Calculated properties

Q: What does EAM (force field) give for Zr2TiPt (P4/mmm, tetragonal)?
A: The minimum optical phonon frequency ω_min at the Γ point (imaginary modes negative) is 112.9 cm-1.

Q: What does MACE-MPA-0 (machine-learned potential) give for NbPtCu4 (F-43m, cubic) ((110) biaxial strain, ε = +1.6%)?
A: The mean atomic volume is 13.3 Å3/atom.

Task: estimate the MACE-MPA-0 (machine-learned potential) result for TiAlCu2 (P4/nmm, tetragonal).
Answer: minimum optical phonon frequency ω_min at the Γ point (imaginary modes negative) 83.36 cm-1

Q: What does DFT (PBEsol) give for Mn2CoGa (F-43m, cubic) ((001) biaxial strain, ε = +3.6%) (remark: doubtful)?
A: The mean atomic volume is 11.8 Å3/atom.

Task: estimate the TM result for Nb4N2PAs (P-6m2, hexagonal).
Answer: mean atomic volume 13.6 Å3/atom

Task: estimate the DFT (PBEsol) result for Ti3C2As (P6_3/mmc, hexagonal) (remark: without LO-TO splitting).
Answer: highest Γ-point phonon frequency 650 cm-1

Q: What does rVV10 give for TiZr2S6 (C2/m)?
A: The mean atomic volume is 22.0 Å3/atom.

Q: What does DFT (LDA) give for CsNaMoCl6 (P312, trigonal) ((0001) biaxial strain, ε = -1.2%)?
A: The mean density of states in a window of roughly ±0.2 eV centred on E_F is 0.813 states/eV per atom, the degree of spin polarisation around E_F is 100 % and the largest on-site spin moment is 1.820 Bohr magnetons.

In the lab, unstrained Li3NbO4 (C2/m) shows a volume of 9.48 Å³/atom (300 K, diffraction).
Q: What does r²SCAN+D3(BJ)-ATM give for Li3NbO4 (I4/mmm, tetragonal) ((110) biaxial strain, ε = -0.75%)?
A: The mean atomic volume is 8.7 Å3/atom.

Task: estimate the DFT (r2SCAN) result for YTi3 (P6_3/mmc, hexagonal) (at the lattice parameters of YZr3).
Answer: average nearest-neighbour interatomic distance 2.958 Å and Ti-site bond length averaged over the 12 nearest neighbours 3.276 Å

Q: What does CHGNet 0.3.0 (machine-learned potential) give for In2AlP3 (P-3m1) (-2% biaxial strain in the (0001) plane)?
A: The mean atomic volume is 19.6 Å3/atom.

Q: What does DFT (r2SCAN) give for Sn6SSe4Te (P3m1, trigonal) (remark: doubtful: the gap is so narrow that the bands may be inverted)?
A: The hole effective mass (harmonic mean over directions) is 0.445 m_0.

Q: What does DFT (r2SCAN) give for V2WTa2 (R-3m, rhombohedral) (at the lattice parameters of V2WMo2)?
A: The mean density of states in a window of roughly ±0.2 eV centred on E_F is 1.152 states/eV per atom, the direction-averaged Drude plasma frequency is 7.269 eV, the free-carrier plasma energy in the ab plane is 7.252 eV, the c-axis Drude plasma frequency is 7.301 eV, the direction-averaged ρλ is 5.002 10⁻¹⁶ Ω m² and the basal-plane resistivity scaling figure of merit (ρ_0λ) is 4.898 10⁻¹⁶ Ω m².

Q: What does HSE06+D3(BJ) give for AsPTe3 (Cm, monoclinic)?
A: The mean atomic volume is 25.6 Å3/atom.

Q: What does hybrid DFT (HSE06) give for Cs2ZnTiTe4 (I-42m)?
A: The calculated minimum direct band gap is 2.228 eV.

Task: estimate the PET-OMat-S (machine-learned potential) result for Cs2ThBr6 (P-3m1).
Answer: formation energy per atom -2.00 eV per atom

Q: What does MACE-MPA-0 (machine-learned potential) give for L12 Pt3Ag (Pm-3m, cubic)?
A: The minimum optical phonon frequency ω_min at the Γ point (imaginary modes negative) is 101.1 cm-1.

Q: What does hybrid DFT (HSE06) give for Cu2PtNiAl2 (P4mm, tetragonal)?
A: The formation energy per atom is -0.34 eV per atom.

Q: What does vdW-DF3-opt1 give for ordered In0.25Ga0.75N (P3m1, trigonal)?
A: The mean atomic volume is 12.4 Å3/atom.

Q: What does hybrid DFT (HSE06) give for BaPtH2 (R-3m, rhombohedral)?
A: The calculated minimum direct band gap is 2.170 eV.

Task: estimate the DD-RSH-CAM+SOC result for SnZn4Te5 (Imm2, orthorhombic).
Answer: calculated VBM–CBM gap 1.38 eV

Q: What does DFT (r2SCAN) give for LaCuAlSi2 (I4mm, tetragonal)?
A: The mean density of states in a window of roughly ±0.2 eV centred on E_F is 0.225 states/eV per atom, the direction-averaged Drude plasma frequency is 5.168 eV, the free-carrier plasma energy in the ab plane is 5.991 eV, the c-axis Drude plasma frequency is 2.888 eV, the direction-averaged ρλ is 18.54 10⁻¹⁶ Ω m² and the basal-plane resistivity scaling figure of merit (ρ_0λ) is 14.16 10⁻¹⁶ Ω m².

Task: estimate the PET-MAD-S 1.6 (machine-learned potential) result for NiSi (Pmmn).
Answer: minimum optical phonon frequency ω_min at the Γ point (imaginary modes negative) 179.2 cm-1

Task: estimate the PBEsol+U result for AgZnAlTe3 (Cm, monoclinic).
Answer: calculated minimum direct band gap 0.734 eV

Task: estimate the DFT (LDA) result for Nb4N5 (I4/m) (+1.5% uniaxial strain along [100]).
Answer: mean density of states in a window of roughly ±0.2 eV centred on E_F 0.232 states/eV per atom

As measured, TaB2 (P6/mmm) has a = 3.088 Å (AlB2 type, X-ray diffraction) and a density of 12.6 g/cm³ (AlB2 type, X-ray).
Task: estimate the DFT (r2SCAN) result for hexagonal TaB2.
Answer: lattice parameter a 3.089 Å, unit cell dimension c 3.309 Å, volumetric mass density 12.30 g cm⁻³, average nearest-neighbour interatomic distance 2.000 Å and average distance between Ta and its 12 nearest neighbours 2.433 Å

Task: estimate the DFT (r2SCAN) result for CuAl4 (R-3m, rhombohedral).
Answer: mean atomic volume 14.9 Å3/atom

Task: estimate the DFT (LDA) result for La2Ni2GeSi (P-6m2, hexagonal).
Answer: formation energy per atom -0.64 eV per atom

Task: estimate the SG4 result for MgIrCuGa (F-43m).
Answer: formation energy per atom -0.28 eV per atom

Task: estimate the TM result for ZrCu2SiGe (Cmcm, orthorhombic).
Answer: mean density of states in a window of roughly ±0.4 eV centred on E_F 0.274 states/eV per atom

Task: estimate the MACE-MPA-0+D3(BJ) (machine-learned potential) result for ordered Sn0.5Ge0.5O2 (I-4m2, tetragonal) ((001) biaxial strain, ε_∥ = -2.4%, ε_⊥ = 0).
Answer: strain energy per atom 17.76 meV atom⁻¹ and mean biaxial stress (tension positive) -10.15 GPa

Q: What does PBEsol+D3(BJ) give for CsRb2KH4 (P4/mmm, tetragonal) ((001) biaxial strain, ε = -4.5%)?
A: The strain energy per atom is 15.64 meV atom⁻¹ and the mean biaxial stress (tension positive) is -2.278 GPa.